First-principles data

LaYO3 (space group P3m1, No. 156), (11-20) surface, 3.8 Å film
functional: GGA-PBE
valence band maximum below the vacuum level: 4.5 eV

SiGeN2O (space group P21), (100) surface, 9.5 Å film
functional: LDA
valence band maximum below the vacuum level: 7.0 eV

ZrSe2 (space group P63/mmc, No. 194), 2D sheet, 1 layer
functional: GGA-PBE
valence band maximum below the vacuum level: 6.2 eV
observed: ZrSe2 (P-3m1): ionisation energy 6.12 eV (single crystal, (001) face, photoemission)

TeO2, slab cut parallel to the (001) plane, about 9 Å thick
functional: GGA-PBEsol
valence band maximum below the vacuum level: 5.3 eV

Mg3SSe2 (space group P-3m1, No. 164), (10-10) surface, 13.1 Å film
functional: GGA-PBEsol
valence band maximum below the vacuum level: 4.4 eV

MoW2Te6, 2D sheet
functional: LAK
valence band maximum below the vacuum level: 4.7 eV

ordered MgBr0.5Cl1.5 (space group C2/m, No. 12), 2D sheet, 1 layer
functional: r2SCAN+rVV10
valence band maximum below the vacuum level: 8.2 eV

YNbO4 (space group P21, No. 4), (100) surface, 10.2 Å film
functional: GGA-PBEsol
valence band maximum below the vacuum level: 6.8 eV

GaScO3 (space group P3m1, No. 156), 2D sheet, 1 layer
functional: LDA
remark: doubtful
valence band maximum below the vacuum level: 6.3 eV

ordered Hf0.75Zr0.25S1.25Se0.75 (space group Pm, No. 6), 2D sheet, 1 layer
functional: PBE+D3(BJ)
valence band maximum below the vacuum level: 5.8 eV

tetragonal AgGaS2, (110) surface, 6.1 Å film
functional: rev-vdW-DF2
valence band maximum below the vacuum level: 6.2 eV

1T-SnSSe, 2D sheet, 3 layers
functional: HSE06@PBE
remark: doubtful
valence band maximum below the vacuum level: 6.1 eV

MoSeTe (space group P3m1), sheet, 1 layer
functional: rVV10
remark: doubtful
valence band maximum below the vacuum level: 5.6 eV

rocksalt CsF (space group Fm-3m, No. 225), (110) surface, 10.5 Å film
functional: LDA
valence band maximum below the vacuum level: 5.5 eV

2H-Si0.5Ge0.5, (11-20) surface, 9.8 Å film, hydrogen-capped
functional: RPBE
valence band maximum below the vacuum level: 4.5 eV

ordered Mg0.75Zn0.25O (space group R-3m, No. 166), (11-20) surface, 4.5 Å film
functional: GGA-PBE
valence band maximum below the vacuum level: 4.3 eV